DFT results

compound; space group; system; theory; remark; result; experiment
monoclinic BaNiPdAs2; P2_1/m, no. 11; m/n superlattice, m = 1, n = 1; DFT-PBEsol; -; heat of formation -0.71 eV per atom; -
CdBr2; -; nanosheet, bilayer, one layer rotated by 180°, Br directly above Br; r²SCAN+D3(BJ); -; calculated smallest direct gap 3.806 eV; -
HfSe2; -; nanosheet, bilayer, one layer rotated by 180°, Se directly above Hf; PBE+D3(BJ); doubtful; electron affinity 5.07 eV; -
WSSe; -; nanosheet, two stacked monolayers, same orientation, sulfur over hollow sites; rSCAN; doubtful; E_vac − E_VBM 4.47 eV; -
SnZnSe2; -; nanosheet, bilayer, parallel stacking, Se over Se; PBE+D3(BJ); -; calculated energy band gap 0.58 eV; -
trigonal HfTiTa2Nb2C6; P3m1, no. 156; m/n superlattice, m = 2, n = 2; DFT-PBE; -; electronic DOS in a window of about ±0.4 eV centered on the Fermi energy 0.298 states/eV per atom; -
trigonal LaYO3; P3m1, no. 156; m/n superlattice, m = 1, n = 1; DFT (r2SCAN); -; cell volume per atom 15.0 Å³ per atom; -
hexagonal CsMgBr3; P6_3/mmc, no. 194; -; DFT-PBEsol; -; m_e* 0.29 m_0; -
tetragonal Co2NiIrAl4; P4/mmm, no. 123; m/n superlattice, m = 1, n = 1; DFT-PBE; -; "electronic DOS in a window of about ±0.4 eV centered on the Fermi energy 0.480 states/eV per atom; near-E_F spin polarization 2.46 %"; -
SrCd2As2; P-3m1; -; DFT-PBE; doubtful: the gap is so narrow that the bands may be crossed or inverted; calculated energy band gap 0.11 eV; -
MoSeTe; -; nanosheet, bilayer, one layer rotated by 180°, Te directly above Mo; revPBE; -; calculated energy band gap 0.72 eV; -
monoclinic CoNi3Al8; C2/m, no. 12; -; MACE-MPA-0 (machine-learned potential); -; cell volume per atom 15.2 Å³ per atom; -
monoclinic YScAlInN4; Pm, no. 6; m/n superlattice, m = 2, n = 2; DFT-PBEsol; doubtful: it includes the strain energy of another functional's geometry; heat of formation -1.34 eV per atom; -
MoS2; -; nanosheet, bilayer, one layer rotated by 180°, S directly above Mo; PBE+D3(BJ); -; E_vac − E_VBM 5.44 eV; -
MgCdGe2As4; I-4; 1 + 1 superlattice; SCAN; -; hole conductivity effective mass (directional harmonic mean) 0.116 m_0; -
hexagonal BiScO3; P6_3/mmc, no. 194; -; DFT-PBE; -; "density 6.693 g/cm3; average nearest-neighbor distance 2.156 Å; unit-cell parameter a 3.646 Å; c-axis lattice parameter 13.02 Å; average distance from Bi to its 6 nearest neighbors 2.405 Å"; -
hexagonal MoSiC2; P6_3mc, no. 186; -; LAK; -; electronic DOS in a window of about ±0.4 eV centered on the Fermi energy 0.390 states/eV per atom; -
Pb2Cd2Se2TeS; Pc; 2 + 2 superlattice; PET-OMAD-S (machine-learned potential); -; incompressibility 45 GPa; -
orthorhombic AuSn2Sb2; Pban, no. 50; m/n superlattice, m = 2, n = 2; PET-OMAD-S (machine-learned potential); -; cell volume per atom 25.3 Å³ per atom; -
ω-WB2; -; -; WC; -; electronic DOS in a window of about ±0.4 eV centered on the Fermi energy 0.265 states/eV per atom; -
In2S3; -; nanosheet; HSEsol; -; calculated energy band gap 1.79 eV; -
hexagonal Mn2CuCoSn2; P-6m2, no. 187; -; DFT-PBEsol; -; magnetic moment per atom 1.17 Bohr magnetons per atom; -
GaAlSbAs; Cm; 2 + 2 superlattice; DFT-PBEsol; -; cell volume per atom 25.8 Å³ per atom; -
BiSbSe2Te; -; nanosheet, bilayer, parallel stacking, Se over Se; r²SCAN+D3(BJ); -; calculated energy band gap 1.03 eV; -
antiperovskite ZnCCo3; -; -; revPBE; -; magnetic moment per atom 0.22 Bohr magnetons per atom; -
monoclinic Au3CuSn4; P2/m, no. 10; -; DFT (r2SCAN); -; cell volume per atom 21.9 Å³ per atom; -
Ti4P2IBr; P-6m2; 1 + 1 superlattice; PET-OMat-S (machine-learned potential); -; cell volume per atom 18.1 Å³ per atom; -
Mn6Zn2CN; P4/mmm; -; MACE-MPA-0 (machine-learned potential); -; heat of formation -0.18 eV per atom; -
zincblende AlAs; F-43m, no. 216; -; PET-OMAD-S (machine-learned potential); -; cell volume per atom 22.9 Å³ per atom; volume 22.67 Å³/atom (diffraction)
CuNiInSb; Pm; 1 + 1 superlattice; DFT-PBE; -; heat of formation -0.04 eV per atom; -
hexagonal HfZrCN; P-6m2, no. 187; m/n superlattice, m = 4, n = 4; WC; -; electronic DOS in a window of about ±0.4 eV centered on the Fermi energy 0.247 states/eV per atom; -
rhombohedral Cd2ZnHgS2Se2; R3m, no. 160; m/n superlattice, m = 1, n = 1; PBE+D3(BJ); -; heat of formation -0.52 eV per atom; -